Within r2SCAN0, orthorhombic neodymium ferrite is found to have a unit cell dimension a of 5.577 Å, a b lattice parameter of 7.738 Å and a lattice parameter c of 5.432 Å. In the lab, it shows a = 5.589, b = 7.762, c = 5.449 Å (293 K, diffraction, on the paper's own axes).

SbAs (antimony arsenide) [R3m, #160] was studied in r²SCAN, where its E_coh equals 2.70 eV atom⁻¹.

Within LAK, Cs₃Cu₂I₅ [Pnma, #62] is found to have a unit cell dimension a of 10.345 Å, a b lattice parameter of 11.764 Å and a lattice parameter c of 14.483 Å. In the lab, Cs3Cu2I5 (Pnma) shows a = 10.147, b = 11.675, c = 14.386 Å (diffraction, on the paper's own axes).

Within r²SCAN, Os₂Si₃ (osmium sesquisilicide) [Pbcn, #60] is found to have a unit cell dimension a of 11.193 Å, a b lattice parameter of 8.964 Å and a lattice parameter c of 5.594 Å. Measurements on Os2Si3 (Pbcn) find a = 11.094, b = 8.927, c = 5.551 Å (diffraction, on the paper's own axes).

Within GGA-PBEsol, C15 HfZn₂ is found to have a magnetic moment per atom of 0.20 μB/atom.

zinc-blende cadmium monosulfide [F-43m, #216] was studied in LAK, where its calculated minimum vertical gap between the valence and conduction bands equals 1.75 eV. Experimentally, it has a band gap of 2.5 eV (cubic, 298 K).

Within RPBE, PtHg₂ [P4/mmm, #123] is found to have an E_form of 0.11 eV atom⁻¹. When it is measured, the formation enthalpy is -44.4 kJ/mol (quoted).

B20 cobalt monosilicide was studied in vdW-DF-cx, where its average volume per atom equals 10.7 A^3/atom.

iridarsenite (IrAs2) [P21/c] (on the r2SCAN structure) was studied in r2SCAN0, where its calculated minimum vertical gap between the valence and conduction bands equals 2.31 eV.

Tl₄Nb₂S₁₁ [P-1, #2] was studied in vdW-DF-cx, where its average volume per atom equals 24.9 A^3/atom. In the lab, it shows a volume of 25.44 Å³/atom (diffraction).

IrSn2 [Fm-3m] was studied in optB86b-vdW, where its unit cell dimension a equals 6.393 Å. Experiment gives IrSn2 (Fm-3m) a = 6.338 Å (fluorite type).

stibnite diantimony trisulfide was studied in r2SCAN+D4, where its longitudinal elastic wave velocity equals 3.26 km/s, its shear wave velocity equals 1.88 km/s and its Debye characteristic temperature equals 203 K. In the lab, Sb2S3 (Pnma) shows a Debye temperature of 310 K (orthorhombic).